| Compound | Space group | Case | Method | Remark | Result | measured |
|---|---|---|---|---|---|---|
| monoclinic Pb$_3$Ge$_5$ | Pm | - | DFT-PBEsol | - | calculated bandgap 0.00 eV | - |
| monoclinic ZrTi$_3$O$_8$ | C2/m | -1% biaxial strain in the (001) plane | DFT (LDA) | - | unit-cell parameter a 9.099 Å; length of lattice vector b 5.952 Å; c-axis length 4.688 Å; D$_{calc}$ 4.747 g/cm3; average nearest-neighbor distance 1.938 Å; min. Zr–1NN distance 2.054 Å | - |
| cubic double perovskite Ba$_2$CaMoO$_6$ | - | - | DFT-r2SCAN | - | volume per atom 14.9 Å3/atom | volume = 14.71 Å³/atom (diffraction) |
| CoAg2Cu | Pmm2 | - | PET-OMat-S (machine-learned potential) | - | VRH shear modulus G 31.51 GPa; VRH Young's modulus 86.49 GPa; VRH Poisson's ratio 0.372; longitudinal sound speed in the polycrystalline material 4.037 km/s; transverse wave speed c$_T$ in a polycrystalline solid 1.821 km/s; Θ$_D$ (elastic) 249.1 K | - |
| HfTiS6 | - | sheet | DFT-PBE | doubtful: it includes the strain energy of another functional's geometry | ΔE$_f$ -1.07 eV per atom | - |
| orthorhombic PbGeSSe | Pmc2$_1$ | - | MACE-MPA-0 (machine-learned potential) | - | volume per atom 25.9 Å3/atom | - |
| orthorhombic Al$_4$B$_4$N$_7$P | Pmm2 | - | DFT (LDA) | doubtful: it includes the strain energy of another functional's geometry | ΔE$_f$ -0.86 eV per atom | - |
| tetragonal WO$_2$Br | P4/mmm | - | DFT (LDA) | - | DOS within ~0.2 eV of E$_F$ 0.438 states/eV per atom; mean Fermi velocity ⟨v$_F$⟩ 5.963 10⁵ m/s | - |
| monoclinic WMo$_3$Si$_8$ | C2/m | +1.6% biaxial strain in the (001) plane | DFT-r2SCAN | - | calculated bandgap 0.00 eV | - |
| orthorhombic Y$_2$Sc$_3$N$_5$ | Immm | - | DFT-PBEsol | - | volume per atom 12.5 Å3/atom | - |
| monoclinic Ga$_3$AlN$_3$P | Cm | - | DFT-PBEsol | - | calculated bandgap 0.00 eV | - |
| monoclinic SiGe$_3$O$_8$ | C2 | - | DFT-PBE | - | ΔE$_f$ -1.89 eV per atom | - |
| monoclinic Pt$_2$Ni$_2$SiGe$_3$ | Pm | +3.38% shear strain between [001] and [010] | DFT-PBEsol | - | DOS within ~0.2 eV of E$_F$ 0.348 states/eV per atom; strain energy per atom 3.144 meV/atom; shear stress τ 2.127 GPa | - |
| trigonal W$_2$S$_3$Se | P$\bar{3}$m1 | - | GFN1-xTB (tight binding) | - | volume per atom 17.5 Å3/atom | - |
| rhombohedral W$_2$Si$_3$C$_5$ | R3m | - | SCAN | - | calculated bandgap 0.00 eV | - |
| orthorhombic Co$_2$Al$_{13}$Cd | Amm2 | +1% biaxial strain in the (001) plane | WC | - | DOS within ~0.4 eV of E$_F$ 0.472 states/eV per atom | - |
| delafossite CuRhO$_2$ | - | +0.75% shear strain between [0001] and [1-100] | DFT-r2SCAN | doubtful | conduction-band effective mass 0.56 m0 | - |
| K2BaSi4 | Ima2 | -0.75% biaxial strain in the (001) plane | HSEsol | - | calculated bandgap 1.71 eV | - |
| hexagonal MoPI | P$\bar{6}$m2 | at 3 GPa | PBE+D3(BJ) | - | volume per atom 19.1 Å3/atom | - |
| orthorhombic HgZnSTe | Pmm2 | +1.6% biaxial strain in the (001) plane | DFT-r2SCAN | - | volume per atom 27.2 Å3/atom | - |
| trigonal PbAlSiH | P3m1 | - | optB88-vdW | - | volume per atom 19.1 Å3/atom | - |
| orthorhombic Li$_2$CdSiO$_4$ | C222$_1$ | +1.5% uniaxial strain along [001] | DFT-PBEsol | - | conduction-band effective mass 0.47 m0 | - |
| SnGeSi2O8 | C2 | +3% biaxial strain in the (001) plane, other dimensions held | DFT-PBE | - | calculated bandgap 3.31 eV | - |
| SnO2 | P3121 | - | PBE+D3(BJ) | - | calculated bandgap 1.80 eV | SnO2 (P42/mnm): band gap = 3.7 eV (n-type) |